Compound  Symmetry  System  Theory  Longitudinal wave velocity of the polycrystalline aggregate [km/s]  Transverse elastic wave velocity in the polycrystal [km/s]  Debye temperature from elastic wave velocities [K]  experiment
cubic NbRuP  #216  -  DFT-LDA  6.449  3.111  415.1  -
CsRbTeF4Br2  I-4m2  -  DFT (PBEsol)  2.210  0.978  106.6  -
orthorhombic Ba2CuAgGe6  #38  -  DFT (PBEsol)  4.186  2.399  286.0  -
monoclinic MgCdZn2Te3S  #8  -  DFT (PBEsol)  3.785  1.905  209.2  -
monoclinic Ni2CuZn  #12  -  DFT (PBEsol)  5.522  2.771  414.5  -
tetragonal Sc2Zr2FeRuCo2  #107  -  HSE06 hybrid DFT  5.981  3.332  440.0  -
cubic Ti3TaO  #221  -  MACE-MPA-0 (machine-learned potential)  5.096  2.451  336.8  -
monoclinic ScInW2N6  #6  -  DFT (PBEsol)  4.854  2.498  345.2  -
MgZnRb2F6  Fm-3m  -  PET-MAD-S 1.6 (machine-learned potential)  5.443  3.120  432.6  -
rhombohedral Mg2SnGeO6  #146  -  BLYP  6.882  3.888  571.0  -
rhombohedral CsK3BeBi2  #160  -  DFT (PBEsol)  2.316  1.257  118.8  -
A15 Nb3Sb  -  P = 4 GPa  DFT (PBEsol)  5.950  3.203  409.6  Nb3Sb (Pm-3n) at ambient pressure: Debye temperature 345 K (by calorimetry)
tetragonal WFe2Ni  #139  -  DFT (PBEsol)  5.754  3.041  446.7  -
cubic Na4Ba3SrAs4  #215  -  DFT (PBEsol)  3.481  1.818  188.9  -
Ba2MgSbO6  Fm-3m  -  SevenNet-0 (machine-learned potential)  5.314  2.872  393.8  -
cubic Li2BeSi  #216  -  PET-OMAD-S (machine-learned potential)  8.568  5.335  773.0  -
Mg5ZnS2Te4  Cm  -  DFT (PBEsol)  4.131  1.999  219.1  -
Fr2Rb6TeSe3  Fmm2  -  DFT (PBEsol)  2.324  1.187  110.3  -
monoclinic Ti2NbV2Fe  #12  -  DFT (PBEsol)  6.286  3.057  417.9  -
tetragonal BeZnS2  #115  -  SG4  6.540  3.612  470.6  -
cubic TiMo2Cu  #216  -  MACE-MPA-0 (machine-learned potential)  5.314  2.205  301.4  -
ZrScRh10  C2/m  -  DFT (PBEsol)  6.034  3.340  455.8  -
cubic NaMgSb  #216  -  PET-OMat-S (machine-learned potential)  4.086  2.327  252.1  -
cubic SrPd7  #225  -  SevenNet-l3i5 (machine-learned potential)  4.143  1.796  235.0  -
monoclinic Ni5Ge  #12  -  DFT (PBEsol)  5.865  2.845  431.3  -
monoclinic Sn6Si5Ge  #8  -  MACE-MPA-0 (machine-learned potential)  4.426  2.235  247.3  -
monoclinic YCuIn  #12  -  DFT (PBEsol)  4.287  2.276  275.7  -
orthorhombic GaAlB2P4  #38  -  DFT (PBEsol)  8.288  4.941  652.0  -
cubic HfCo3B  #221  -  HSE06 hybrid DFT  6.100  3.351  499.9  -
cubic Ti3GaC  #221  -  PET-OMat-S (machine-learned potential)  7.129  4.065  552.6  -
cubic Ti6AuPd  #200  -  PET-OMAD-S (machine-learned potential)  5.325  2.886  382.3  -
rhombohedral FeNi2Ag  #166  -  DFT (PBEsol)  5.267  2.612  378.2  -